Calculated properties

Q: What does r2SCAN+U give for CuMg(SO₄)₂ (space group P2₁/c, monoclinic)?
A: The E_form is -1.79 eV per atom.

Task: estimate the r2SCAN result for cubic Laves phase HfMo₂.
Answer: E_form -0.17 eV per atom
Measurements on HfMo2 (Fd-3m) find a formation enthalpy of -19.2 kJ/mol (powder, high-temperature direct synthesis calorimetry).